DFT results

orthorhombic SnIn2Ag5 in Pmmm, orthorhombic, zinc atom occupying an indium lattice site, x_Zn = 12.5%; HSE06; density of states within about 0.4 eV of the Fermi energy 0.262 states/eV per atom
rhombohedral AlGaAsSb(11-20) in R3m, rhombohedral, 10.4 Å thick layer; HSE06; ionization potential (IP) 5.23 eV
monoclinic VNi2PO7 in Cm, monoclinic, neutral antisite vanadium on the nickel sublattice, 33-atom supercell; TASK (remark: doubtful); calculated max. energy gap near EF 1.081 eV
AgPdSr2, (110) thin film, thickness ≈ 13 Å, Li substituted for the outermost Ag; GAM (remark: doubtful); density of states within about 0.2 eV of the Fermi energy 0.545 states/eV per atom
Cd2HgAsI3 in Pm, In substituting for Cd (site 2 of 2), 1 in 8; r2SCAN; a-axis length 7.575 Å; cell parameter along the b axis 4.674 Å; cell length c 7.839 Å; mean distance between the dopant and its 4 nearest neighbours 2.879 Å; ΔV_atom/V_atom 1.728 %
rhombohedral W5Ta2(0001) in R-3m, rhombohedral, 12.9 Å thick layer; r2SCAN; surface energy γ 3.68 J/m2
monoclinic Al4NiCo2Ru in C2, monoclinic, copper atom occupying a nickel lattice site, sublattice concentration 1/4; SevenNet-0 (machine-learned potential); substitution energy 0.83 eV
cubic SnBaF6 in Fm-3m, cubic; PBEsol; calculated electronic band gap 5.79 eV
rhombohedral W3Nb4(0001) in R-3m, rhombohedral, 6.5 Å thick layer; r2SCAN+SOC; surface energy γ 3.59 J/m2
Mo3Re2S7Te3 in Cm, neutral S-on-Mo antisite (next to 6 S), 30-atom cell, from the pure elements; HSE06 (remark: doubtful: it includes the strain energy of another functional's geometry); defect formation energy 6.62 eV
monoclinic Au4Ti in C2/m, monoclinic, indium atom occupying a gold lattice site, sublattice concentration 1/24; WC (remark: doubtful: the average over energy may be far from the value at the Fermi level itself, and can even change the other way); density of states within about 0.4 eV of the Fermi energy 0.789 states/eV per atom
tetragonal PdPtRhCr in P4mm, tetragonal, titanium atom occupying a chromium lattice site, sublattice concentration 1/8; HSEsol; density of states within about 0.4 eV of the Fermi energy 0.511 states/eV per atom; degree of spin polarisation around EF 0.81 %; M_tot per cell 2.302 μ_B; largest atomic spin magnetic moment 3.012 μ_B
Ni2CuIn2, (11-20) film, about 8 Å thick (on the ordered crystal's own axes); HISS; calculated electronic band gap 0.00 eV
D03 Fe3Si, cobalt atom occupying a silicon lattice site, sublattice concentration 1/8; r2SCAN; density of states within about 0.4 eV of the Fermi energy 0.731 states/eV per atom; degree of spin polarisation around EF -43.71 %; M_tot per cell 56.14 μ_B; largest atomic spin magnetic moment 2.652 μ_B
orthorhombic NiSi in Pmmn, orthorhombic, aluminum atom occupying a silicon lattice site, x_Al = 6.25%; r2SCAN; a-axis length 2.919 Å; cell parameter along the b axis 3.310 Å; cell length c 4.693 Å; mean distance between the dopant and its 6 nearest neighbours 2.416 Å; ΔV_atom/V_atom 0.288 %
monoclinic SnInLa3CaGe4 in Pm, monoclinic; SevenNet-l3i5 (machine-learned potential); polycrystalline transverse sound velocity 1.783 km s⁻¹; elastic Debye temperature θD 200.8 K
tetragonal NiZr4P(101) in P4/mcc, tetragonal, 4.1 Å thick layer; r2SCAN; surface energy γ 1.74 J/m2
Rb4KH5 in R-3m, (11-20) surface, 6.2 Å film; LDA; ionization potential (IP) 3.00 eV
trigonal Sn4CuAu2Co(11-20) in P3m1, trigonal, 8.2 Å thick layer; HSE06; density of states within about 0.2 eV of the Fermi energy 0.445 states/eV per atom
tetragonal GaGe2Bi(110) in I-42d, tetragonal, 8.5 Å thick layer; HSE06; E_vac − EF 4.23 eV
tetragonal AuCs2H5 in I4mm, tetragonal, rubidium atom occupying a cesium lattice site, sublattice concentration 1/8; BLYP+D3; calculated energy separation between the highest filled and lowest empty states 1.719 eV
tetragonal RuMoNb2 in P4/mmm, tetragonal, neutral molybdenum vacancy, 32-atom supercell; r2SCAN; mean outward NN displacement Δr around the defect -0.043 Å; maximum host-atom displacement 0.044 Å
Sn3O4 in P21/c; LDA; calculated max. energy gap near EF 1.805 eV; calculated energy separation between the highest filled and lowest empty states 1.805 eV; vs measured: Sn3O4 (P21/c): band gap 2.61 eV (nanostructure, diffuse reflectance)
trigonal Co4MoNb(10-10) in P-3m1, trigonal, 8.1 Å thick layer; r2SCAN; density of states within about 0.2 eV of the Fermi energy 1.107 states/eV per atom; degree of spin polarisation around EF -31.61 %